DFT results

* Si3C in P-3m1, #164: LDA mean density of states in a window of roughly ±0.2 eV centred on EF 0.208 states/eV per atom
* L10 VPt, ε_biax = -1% in the (001) plane: LDA (VWN) mean density of states in a window of roughly ±0.2 eV centred on EF 0.697 states/eV per atom, mean carrier speed at the Fermi energy 4.675 10⁵ m/s
* HfPdGe2 (hafnium palladium germanide) in P4/mmm, #123: LDA mean density of states in a window of roughly ±0.2 eV centred on EF 0.525 states/eV per atom, mean carrier speed at the Fermi energy 5.654 10⁵ m/s
* YAg5As (yttrium silver arsenide) in P4/mmm, #123: LDA mean density of states in a window of roughly ±0.2 eV centred on EF 0.456 states/eV per atom
* PtNi in R-3m, +1% biaxial strain in the (11-20) plane, other dimensions held: r²SCAN+rVV10 mean density of states in a window of roughly ±0.2 eV centred on EF 0.608 states/eV per atom, mean carrier speed at the Fermi energy 5.508 10⁵ m/s, spin polarization ratio near the Fermi energy -40.73 %, highest spin moment of any atom 0.995 Bohr magnetons, strain energy 4.308 meV/atom, mean in-plane normal stress in the tension-positive convention 5.059 GPa; vs measured: unstrained Ni0.5Pt0.5 (alloy, Fm-3m): ordered moment 0.28 μB (for Ni, magnetic diffuse neutron scattering)
* intermetallic MgMoCu2 in P4/mmm, #123: LDA mean density of states in a window of roughly ±0.2 eV centred on EF 0.462 states/eV per atom, mean carrier speed at the Fermi energy 5.582 10⁵ m/s
* La2PdGa in Amm2: r²SCAN mean density of states in a window of roughly ±0.2 eV centred on EF 1.051 states/eV per atom, mean carrier speed at the Fermi energy 2.491 10⁵ m/s, VRH shear modulus G 10.58 GPa, Hill-averaged Young's modulus 29.95 GPa, Poisson's ratio (Voigt–Reuss–Hill average) 0.416, aggregate compressional wave velocity VP 3.231 km s⁻¹
* intermetallic MnOsAl in P4/nmm, #129: HLE17 mean density of states in a window of roughly ±0.2 eV centred on EF 0.994 states/eV per atom
* infinite-layer SrCuO2 in P4/mmm, +0.8% biaxial strain in the (001) plane: LDA (VWN) mean density of states in a window of roughly ±0.2 eV centred on EF 0.185 states/eV per atom, mean carrier speed at the Fermi energy 6.584 10⁵ m/s
* LaRu2Al2 in I4/mmm, on the lattice of LaRu2Ga2: WC mean density of states in a window of roughly ±0.2 eV centred on EF 0.577 states/eV per atom
* intermetallic WRuCo2 in I-4m2, #119: HSE12s mean density of states in a window of roughly ±0.2 eV centred on EF 0.526 states/eV per atom, spin polarization ratio near the Fermi energy -21.81 %, highest spin moment of any atom 2.502 Bohr magnetons
* intermetallic ScIr2Ga in Fm-3m, #225: r²SCAN mean density of states in a window of roughly ±0.2 eV centred on EF 0.093 states/eV per atom
* BaIr in R-3m, at 4 GPa: r²SCAN+SOC mean density of states in a window of roughly ±0.2 eV centred on EF 0.795 states/eV per atom, highest spin moment of any atom 0.014 Bohr magnetons
* intermetallic Zn2ZrTi in P4mm, #99: r²SCAN+rVV10 mean density of states in a window of roughly ±0.2 eV centred on EF 0.761 states/eV per atom, mean carrier speed at the Fermi energy 3.057 10⁵ m/s
* AgAuSn8 in C222, -1% biaxial strain in the (100) plane: r²SCAN+SOC mean density of states in a window of roughly ±0.2 eV centred on EF 0.439 states/eV per atom, mean in-plane normal stress in the tension-positive convention -0.783 GPa
* Nb4AsP3 in Pmm2, #25, ε_biax = -3% in the (001) plane: MS-PBEl mean density of states in a window of roughly ±0.2 eV centred on EF 0.170 states/eV per atom, strain energy 34.58 meV/atom, mean in-plane normal stress in the tension-positive convention -11.23 GPa
* intermetallic MoAl5 in P-62m, #189: r²SCAN mean density of states in a window of roughly ±0.2 eV centred on EF 0.527 states/eV per atom, polarization-averaged intraband plasma energy 4.156 eV, in-plane Drude plasma frequency 3.663 eV, unscreened plasma frequency along c 4.997 eV, ρ × λ (directional average) 13.65 10⁻¹⁶ Ω m², bulk resistivity × MFP, basal plane 17.92 10⁻¹⁶ Ω m²
* In2Ga3As3Bi2 in R3m, #160, lattice parameters set to In2Ga3As3Sb2 values: optB86b-vdW mean density of states in a window of roughly ±0.2 eV centred on EF 0.108 states/eV per atom
* Lu3C (lutetium carbide) in Immm, #71: HSE06 mean density of states in a window of roughly ±0.2 eV centred on EF 0.913 states/eV per atom, mean carrier speed at the Fermi energy 2.239 10⁵ m/s
* intermetallic Ni3Sn4 in C2/m, #12: LDA mean density of states in a window of roughly ±0.2 eV centred on EF 0.404 states/eV per atom
* Rh3AsP in I212121: GGA-PBEsol mean density of states in a window of roughly ±0.2 eV centred on EF 0.500 states/eV per atom
* intermetallic TiFeNiAl in F-43m, #216, ε_biax = +4.5% in the (001) plane: HSE06 (remark: doubtful) mean density of states in a window of roughly ±0.2 eV centred on EF 0.277 states/eV per atom, spin polarization ratio near the Fermi energy 63.97 %, highest spin moment of any atom 1.847 Bohr magnetons
* Zr2Au3 in P4/nmm: r²SCAN mean density of states in a window of roughly ±0.2 eV centred on EF 0.424 states/eV per atom
* Y3ZnGa3Ge2 (yttrium zinc gallium germanide) in P-62m, #189: LDA mean density of states in a window of roughly ±0.2 eV centred on EF 0.363 states/eV per atom